Simulation summary

Fe4Co3Pt (P4/mmm) | PET-OMat-S (machine-learned potential) | G_H: 56.99 GPa | VRH Young's modulus: 154.4 GPa | elastic stiffness c11: 270.5 GPa | elastic stiffness c12: 84.72 GPa | elastic stiffness c13: 168.7 GPa | elastic stiffness c33: 208.2 GPa
BKLi2N2 (I4/mmm) | PET-MAD-S 1.6 (machine-learned potential) | G_H: 32.17 GPa | VRH Young's modulus: 82.09 GPa | elastic stiffness c11: 97.59 GPa | elastic stiffness c12: 52.58 GPa | elastic stiffness c13: 35.30 GPa | elastic stiffness c33: 108.1 GPa
As3B2Ga (P3m1) | GGA-PBEsol | G_H: 73.04 GPa | VRH Young's modulus: 177.4 GPa | elastic stiffness c11: 197.6 GPa | elastic stiffness c12: 48.04 GPa | elastic stiffness c13: 47.85 GPa | elastic stiffness c33: 255.2 GPa
Co2Ge6Mn3Pt (Cmmm) | PET-OMat-S (machine-learned potential) | G_H: 74.26 GPa | VRH Young's modulus: 190.6 GPa | ν (Hill average): 0.283 | polycrystalline longitudinal sound velocity: 5.441 km/s | isotropic aggregate V_S: 2.993 km/s | Debye temperature from elastic constants: 400.5 K
Cu2O (Pn-3m) | PBEsol+SOC | G_H: 5.46 GPa | VRH Young's modulus: 16.16 GPa | elastic stiffness c11: 142.1 GPa | elastic stiffness c12: 125.5 GPa | elastic stiffness c44: 4.09 GPa; vs experiment: shear modulus 10.3 GPa (single crystal, ultrasonic), Young's modulus 30.1 GPa, C11 116.5 GPa (pulse-echo), C12 100.3 GPa (pulse-echo), C44 12.14 GPa (293 K, ultrasonic pulse echo)
Ga3In2Sb5 (C2) | r2SCAN+SOC | G_H: 28.45 GPa | VRH Young's modulus: 71.23 GPa | ν (Hill average): 0.252 | empirical-model Hv: 4.296 GPa | polycrystalline longitudinal sound velocity: 3.926 km/s | isotropic aggregate V_S: 2.261 km/s
O4SiSn (C2221) | PET-OMat-S (machine-learned potential) | G_H: 17.47 GPa | VRH Young's modulus: 36.02 GPa | ν (Hill average): 0.031 | polycrystalline longitudinal sound velocity: 3.276 km/s | isotropic aggregate V_S: 2.280 km/s | Debye temperature from elastic constants: 284.9 K
zinc-blende CdTe (F-43m) | optB88-vdW | G_H: 12.70 GPa | VRH Young's modulus: 34.64 GPa | elastic stiffness c44: 18.28 GPa | isotropic aggregate V_S: 1.517 km/s | Debye temperature from elastic constants: 153.9 K; vs experiment: shear modulus 14.2 GPa, Young's modulus 37 GPa (zincblende), C44 20 GPa (single crystal), transverse speed of sound 1.7 km/s (zincblende, 300 K), Debye temperature 161 K (calorimetric, low-temperature heat capacity)